formula, space group, system, expt., method, remark, result
Sc5Sb3S, "P63/mcm, #193", -, -, PET-OMAD-S (machine-learned potential), -, lowest zone-centre optic mode frequency (negative when imaginary) 81.54 1/cm
D019 Ni3In, -, uniaxial strain ε = -0.8% along [0001], -, HSE06, -, DOS within ~0.2 eV of EF 0.370 states/eV per atom; degree of spin polarisation around EF -32.72 %; largest local spin magnetic moment μ_spin 0.660 Bohr magnetons
CuAlTe2, "P42/m, #84", -, -, r2SCAN, -, ΔHf -0.28 eV atom⁻¹
Co10CuNi, "Cm, #8", -, -, PBEsol, -, ΔHf 0.03 eV atom⁻¹
NaB6C, "Amm2, #38", ε_biax = +1% in the (001) plane, -, HSE06, -, calculated electronic band gap 2.36 eV
W18O49, P2/m, +1.5% biaxial strain in the (001) plane, unstrained W18O49 (P2/m): volume 13.13 Å³/atom (diffraction), PET-MAD-S 1.6 (machine-learned potential), -, V/N 13.4 Å^3/atom
TiCo4Ir3, "I4/mmm, #139", at 9 GPa, -, GAM, doubtful, DOS within ~0.2 eV of EF 1.409 states/eV per atom; degree of spin polarisation around EF -70.72 %; largest local spin magnetic moment μ_spin 1.830 Bohr magnetons
MnGa4, "Im-3m, #229", -, -, LDA, not the ground state, net spin moment 0.08 Bohr magnetons per atom
MnCo4Pd, "P2/m, #10", -, -, N12, doubtful: it includes the strain energy of another functional's geometry, ΔHf 0.11 eV atom⁻¹
CuAg2NbS3Te, "Cc, #9", -, -, WC, doubtful: it includes the strain energy of another functional's geometry, "E − E(Cm order, 67% unlike pairs) 10.93 meV/atom"
HgAsP, R3m, -, -, PBEsol, without LO-TO splitting, highest Γ-point phonon frequency 414 1/cm
YCuS2, "P3m1, #156", -, -, DD-r²SCANH, -, calculated electronic band gap 2.58 eV
Mg2Sc2Ti, I4/mmm, -, -, PET-OMAD-S (machine-learned potential), doubtful: it relaxed to a cell whose proportions differ from the given one's by over 8%; without LO-TO splitting, highest Γ-point phonon frequency 234 1/cm
Y4Ag4Se3STe4, "Pm, #6", strained +1.8% in shear between [001] and [010], -, r²SCAN+D3(BJ)-ATM, doubtful, conduction-band effective mass 0.56 m0
PdNiF6, "R-3, #148", uudd state, -, r²SCAN0, -, largest local spin magnetic moment μ_spin 1.785 Bohr magnetons; ΔE with respect to the FM-start solution -2.837 meV per Ni atom
Ti3MoCo2Cu2, "P4mm, #99", -, -, HSE06, -, elastic stiffness constant C33 232.1 GPa; elastic stiffness constant C44 112.3 GPa; VRH Poisson's ratio 0.295; vL (polycrystal) 6.260 km s⁻¹; polycrystalline shear wave velocity 3.376 km s⁻¹; Debye temperature derived from elastic moduli 472.6 K